Simulation summary

orthorhombic Y2AgHgGa4Al2 in C222 by r²SCAN → cell volume per atom 19 Å3/atom
Be4SiC3N8 in C2 by HSE → calculated band gap 4.6 eV
monoclinic HfMo2PtS8 in C2/m by MVS → average DOS within approximately ±0.4 eV of the Fermi level 0.483 states/eV per atom
tetragonal Y2AsN in P4/mmm, P = 5 GPa by GGA-PBEsol → cell volume per atom 19 Å3/atom
Hf4InAl in P-6m2, on the lattice of Sc4InAl by r²SCAN → ρ0 × λ (∥ c) 12.22 10⁻¹⁶ Ω m²
rhombohedral ordered Cd0.4Zn0.6Te in R3m by LDA → conduction-band effective mass 0.06 m_0
orthorhombic CrMo2Pt6Zn3 in Cmmm by SevenNet-l3i5 (machine-learned potential) (remark: not the ground state) → modulus of rigidity (Hill average) 42.15 GPa, Hill-averaged Young's modulus 116.3 GPa, Hill-averaged Poisson ratio 0.380, longitudinal sound velocity vl (polycrystalline) 3.826 km s⁻¹, S-wave velocity of the polycrystalline material 1.681 km s⁻¹, ΘD (elastic) 229.4 K
cubic ordered In0.75Al0.25N in P-43m by r²SCAN → calculated density 6.284 g/cm3, mean NN distance 2.008 Å, lattice constant a 4.834 Å, average nearest-neighbor distance at the 4-coordinate N site 2.098 Å
tetragonal Li2AgCu2 in I4/mmm by BEEF-vdW (remark: doubtful: the cell and its end members may not have kept one structure) → enthalpy of mixing ΔH_mix from the I4/mmm end members Ag3Cu2 and Li3Cu2 -107.2 meV per atom
hexagonal LaAlSi in P-6m2 by LDA → average DOS within approximately ±0.2 eV of the Fermi level 0.161 states/eV per atom
tetragonal SrAg5Ga in I-4m2 by r²SCAN → phonon-limited in-plane resistivity ρab at 300 K 23.74 μΩ-cm, e-ph resistivity at 300 K (I ∥ c) 29.98 μΩ-cm, electron-phonon mass enhancement parameter λ 0.478, conduction-electron mean free path at 300 K 7.249 nm
cubic Ta2VMo in Fm-3m by GW (G₀W₀@PBEsol) → calculated band gap 0.0 eV
hexagonal YZr2B6 in P6/mmm by MACE-MPA-0 (machine-learned potential) → C44 202.3 GPa, Hill-averaged Poisson ratio 0.173, longitudinal sound velocity vl (polycrystalline) 9.268 km s⁻¹, S-wave velocity of the polycrystalline material 5.827 km s⁻¹, ΘD (elastic) 861.0 K
cubic ZrRuFeGe in F-43m by AM05 → lowest optical phonon frequency at Γ (imaginary shown as negative) 192.7 cm-1
orthorhombic V6Mo3TiCr2 in Immm by SCAN+rVV10 → average DOS within approximately ±0.4 eV of the Fermi level 1.120 states/eV per atom
IrSF in P3m1, at 2 GPa by DD-PBE0 → calculated band gap 2.0 eV
hexagonal LaSbAs in P-6m2 by GGA-PBEsol → ρ0 × λ (∥ c) 15.89 10⁻¹⁶ Ω m²
cubic RbTcF6 in Fm-3m, (110) in-plane biaxial strain of +2% by r²SCAN (remark: doubtful: the average over energy may be far from the value at the Fermi level itself, and can even change the other way) → average DOS within approximately ±0.2 eV of the Fermi level 2.080 states/eV per atom
YSc3In2N6 in P3m1, +3% biaxial strain in the (10-10) plane by HISS → cell volume per atom 13 Å3/atom
fcc Ag, [110] axis strained uniaxially by +1% by MEAM (force field) → cell volume per atom 17 Å3/atom [experimental value: unstrained Ag (Fm-3m): volume = 17.05 Å³/atom (293 K, diffraction)]
YAgF4 in P4/mmm by HSE → cell volume per atom 14 Å3/atom
MoSi2-type AlAu2 in I4/mmm by HISS → average DOS within approximately ±0.2 eV of the Fermi level 0.199 states/eV per atom, Fermi-surface average of vF 13.54 10⁵ m/s
tetragonal HfTiMoPd in P4mm by HSE → average DOS within approximately ±0.2 eV of the Fermi level 0.533 states/eV per atom, Fermi-surface average of vF 4.484 10⁵ m/s
monoclinic Cd2Pb2SeS3 in C2 by HSE → lowest optical phonon frequency at Γ (imaginary shown as negative) -52.93 cm-1
tetragonal ScZrIn6 in P4/mmm by LDA → average DOS within approximately ±0.2 eV of the Fermi level 0.377 states/eV per atom
Sr3PbO4 in Amm2, +4.5% biaxial strain in the (100) plane by r²SCAN+rVV10+SOC → calculated band gap 1.8 eV
orthorhombic MgRhPtAu in Pmmm by GGA-PBEsol → lowest optical phonon frequency at Γ (imaginary shown as negative) 88.44 cm-1
tetragonal HfZrGe2O8 in I-4m2 by r²SCAN+D3(BJ) → calculated Eg (direct) 5.096 eV
monoclinic MgV2O6 in C2/m by AM05 → calculated Eg (direct) 2.794 eV
monoclinic Pb2Nb2O7 in C2/m, using the Sn2Nb2O7 cell parameters by GW (G₀W₀@r²SCAN) → calculated Eg (direct) 4.193 eV
cubic KBaBi in F-43m, using the KBaSb cell parameters by WC → calculated Eg (direct) 1.223 eV
orthorhombic ordered Ge0.5Si0.5O2 in Cmmm, P = 8 GPa by WC → calculated band gap 3.2 eV